Calculated properties

CsRbSnCl$_6$ (F-43m); DFT-HSE06; calculated band gap E$_g$ 3.9 eV
AlBN$_2$ (R3m); HSE06@PBE; calculated band gap E$_g$ 4.5 eV
EuPtAl$_2$Ga (Fmm2); PBEsol+U; calculated band gap E$_g$ 0.0 eV
W$_2$MoSi$_6$ (C222); HSE03; calculated band gap E$_g$ 0.2 eV
GaSb; DFT (LDA) (remark: doubtful: the gap is so narrow that the bands may be crossed or inverted); calculated band gap E$_g$ 0.1 eV [measured: band gap = 0.7 eV (ZnS type, 298 K)]
BaHgO$_2$ (R-3m); DFT-PBE; calculated band gap E$_g$ 2.4 eV
Sc$_2$AlN$_3$ (P-3m1); DFT-PBE; calculated band gap E$_g$ 0.4 eV
(110) NbC surface (F-43m), 5.1 Å film; PW91; calculated band gap E$_g$ 0.0 eV [measured: bulk NbC (NaCl type, Fm-3m): band gap = 0 eV (a metal, no gap)]
(11-20) TlYS$_2$ surface (R-3m), 5.9 Å film; DFT (LDA); calculated band gap E$_g$ 0.9 eV
I-Cu$_2$WS$_4$ (I-42m), freestanding sheet, 3 layers; PBE+D3(BJ); calculated band gap E$_g$ 1.5 eV [measured: bulk Cu2WS4 (I-42m): band gap = 2.1 eV (powder, diffuse reflectance)]
LaAgZnAs$_2$ (P3m1); PBE+D3(BJ); calculated band gap E$_g$ 0.2 eV
(110) GaP surface, 5.8 Å film; SCAN; calculated band gap E$_g$ 0.6 eV [measured: GaP (F-43m): band gap = 2.25 eV (p-type)]
galena (PbS) (Fm-3m), (001) slab, 11.8 Å film; PW91; calculated band gap E$_g$ 1.2 eV [measured: bulk PbS (Fm-3m): band gap = 0.41 eV (bulk)]
Sn$_2$SiGeO$_8$ (Immm); HSE06@PBE; calculated band gap E$_g$ 3.3 eV
NiWO4 (P2/c); DFT-HSE06; calculated band gap E$_g$ 3.0 eV [measured: band gap = 2.97 eV (wolframite)]
CuPt-ordered InGaSb$_2$; DFT-PBEsol; calculated band gap E$_g$ 0.0 eV [measured: Ga0.5In0.5Sb (alloy, F-43m): band gap = 0.43 eV]